Calculated properties

formula  space group  system  method  result  expt.
AuInAsCl  P3m1  -  rev-vdW-DF2  electronic DOS in a window of about ±0.2 eV centered on the Fermi energy 0.469 states/eV per atom  -
PtPdGeSi  Pmn21  -  r2SCAN  electronic DOS in a window of about ±0.2 eV centered on the Fermi energy 0.227 states/eV per atom  -
MoVS2Se2  P-6m2  +1.5% biaxial strain in the (0001) plane  r2SCAN  electronic DOS in a window of about ±0.2 eV centered on the Fermi energy 0.232 states/eV per atom; spin polarization near E_F -8.97 %; maximum spin magnetic moment on a single atom 1.104 Bohr magnetons  -
trigonal TaReS2Se2  P3m1, No. 156  -  r2SCAN  electronic DOS in a window of about ±0.2 eV centered on the Fermi energy 0.682 states/eV per atom  -
ZrTiSi2  Pmn21  +2% biaxial strain in the (010) plane  r2SCAN  electronic DOS in a window of about ±0.2 eV centered on the Fermi energy 0.281 states/eV per atom  -
tetragonal RuIr2Co2  I4/mmm, No. 139  -  PBEsol  electronic DOS in a window of about ±0.2 eV centered on the Fermi energy 1.110 states/eV per atom; spin polarization near E_F -17.76 %; maximum spin magnetic moment on a single atom 1.524 Bohr magnetons  -
ZrVN2  R-3m  at 4 GPa  PBEsol  electronic DOS in a window of about ±0.2 eV centered on the Fermi energy 0.474 states/eV per atom; average Fermi velocity 4.601 10⁵ m/s  -
trigonal Ga2NAs  P3m1, No. 156  -  SCAN  electronic DOS in a window of about ±0.2 eV centered on the Fermi energy 0.115 states/eV per atom  -
orthorhombic ZrTiSi4  Amm2, No. 38  +1% (001) biaxial strain, out-of-plane dimension fixed  PBE  electronic DOS in a window of about ±0.2 eV centered on the Fermi energy 0.248 states/eV per atom; E_strain 3.223 meV/atom; mean biaxial stress (tension positive) 3.371 GPa  -
orthorhombic HfCoRuSi2  Cmme, No. 67  -  SCAN  electronic DOS in a window of about ±0.2 eV centered on the Fermi energy 0.534 states/eV per atom  -
B32 LiCd  -  -  WC  electronic DOS in a window of about ±0.2 eV centered on the Fermi energy 0.321 states/eV per atom; average Fermi velocity 10.45 10⁵ m/s  -
tetragonal RuCoNiSi6  I4mm, No. 107  at a pressure of 6 GPa  PW91  electronic DOS in a window of about ±0.2 eV centered on the Fermi energy 0.340 states/eV per atom  -
orthorhombic Ag3Cu2NiSn2  Pmm2, No. 25  (010)-plane biaxial strain: -0.5%  PBEsol  electronic DOS in a window of about ±0.2 eV centered on the Fermi energy 0.339 states/eV per atom; mean biaxial stress (tension positive) -0.855 GPa  -
V6BiSb  P-6m2  +3% biaxial strain in the (11-20) plane  PBE  electronic DOS in a window of about ±0.2 eV centered on the Fermi energy 0.830 states/eV per atom; E_strain 18.73 meV/atom; mean biaxial stress (tension positive) 6.521 GPa  -
rhombohedral SbAs  R3m, No. 160  [11-20], [0001] shear strain component = +4.5%  r2SCAN+D3(BJ)  electronic DOS in a window of about ±0.2 eV centered on the Fermi energy 0.071 states/eV per atom; E_strain 6.921 meV/atom; shearing stress 1.930 GPa  -
V2W3C2N3  Pm  on the lattice of Nb2W3C2N3  optB86b-vdW  electronic DOS in a window of about ±0.2 eV centered on the Fermi energy 0.222 states/eV per atom  -
Ir  -  at a pressure of 4.5 GPa  PBE  electronic DOS in a window of about ±0.2 eV centered on the Fermi energy 0.953 states/eV per atom; average Fermi velocity 7.636 10⁵ m/s; isotropically averaged Drude plasma energy 10.49 eV; ⟨ρλ⟩ (orientational average) 3.720 10⁻¹⁶ Ω m²  Ir (Fm-3m): product of resistivity and mean free path = 3.8 10⁻¹⁶ Ω m² (film, 295 K, by Fuchs' model, Fuchs-Sondheimer fit of resistivity against thickness)
tetragonal RuNiAl2  P4/mmm, No. 123  [100], [001] shear strain component = +4.5%  PBEsol  electronic DOS in a window of about ±0.2 eV centered on the Fermi energy 0.344 states/eV per atom; average Fermi velocity 5.349 10⁵ m/s; E_strain 9.104 meV/atom; shearing stress 5.170 GPa  -
HfSi  Cmmm  -  PBE  electronic DOS in a window of about ±0.2 eV centered on the Fermi energy 0.418 states/eV per atom; average Fermi velocity 5.397 10⁵ m/s  -
trigonal TaSn2S6  P-3m1, No. 164  -  LDA (VWN)  electronic DOS in a window of about ±0.2 eV centered on the Fermi energy 0.244 states/eV per atom  -
hexagonal RuSi  P63/mmc, No. 194  -  PBEsol  electronic DOS in a window of about ±0.2 eV centered on the Fermi energy 0.534 states/eV per atom; average Fermi velocity 2.383 10⁵ m/s; relative total energy (P213 phase taken as zero) 273.8 meV/atom  -
monoclinic Ag4PdAuSn2  Pm, No. 6  lattice fixed to that of Ag4PdNiSn2  PBEsol  electronic DOS in a window of about ±0.2 eV centered on the Fermi energy 0.297 states/eV per atom  -
tetragonal CuInSi  I4mm, No. 107  -  PBE  electronic DOS in a window of about ±0.2 eV centered on the Fermi energy 0.408 states/eV per atom; average Fermi velocity 10.34 10⁵ m/s  -
orthorhombic ZrTaTi2Si4  Pmmm, No. 47  -  BLYP  electronic DOS in a window of about ±0.2 eV centered on the Fermi energy 0.528 states/eV per atom  -
AgAlO2  I4mm  at 8 GPa  rev-vdW-DF2+U  electronic DOS in a window of about ±0.2 eV centered on the Fermi energy 0.221 states/eV per atom; average Fermi velocity 3.366 10⁵ m/s  -
monoclinic HfTi3Si4  Pm, No. 6  -  WC  electronic DOS in a window of about ±0.2 eV centered on the Fermi energy 0.287 states/eV per atom  -
Hf2NbN3  P-3m1  +1.5% uniaxial strain along [0001]  PBEsol  electronic DOS in a window of about ±0.2 eV centered on the Fermi energy 0.323 states/eV per atom; applied uniaxial stress (σ > 0 for tension) 4.949 GPa  -
hexagonal Pt2Ge  P63/mmc, No. 194  lattice fixed to that of Co2Ge  LDA  electronic DOS in a window of about ±0.2 eV centered on the Fermi energy 0.403 states/eV per atom  -
NbMoS4  P-6m2  -  r2SCAN+rVV10  electronic DOS in a window of about ±0.2 eV centered on the Fermi energy 0.423 states/eV per atom  -
hexagonal HfTiN2  P-6m2, No. 187  lattice fixed to that of HfZrN2  PBE  electronic DOS in a window of about ±0.2 eV centered on the Fermi energy 0.313 states/eV per atom  -
L21 Ru2FeSn  -  -  r2SCAN  electronic DOS in a window of about ±0.2 eV centered on the Fermi energy 0.462 states/eV per atom; average Fermi velocity 4.561 10⁵ m/s; spin polarization near E_F 19.44 %; maximum spin magnetic moment on a single atom 3.351 Bohr magnetons  ordered moment = 3.16 μB (for Fe, at 15 K, by neutron diffraction, on a powder)
hexagonal ZrWN2  P-6m2, No. 187  -  PW91  electronic DOS in a window of about ±0.2 eV centered on the Fermi energy 0.226 states/eV per atom; average Fermi velocity 2.855 10⁵ m/s  -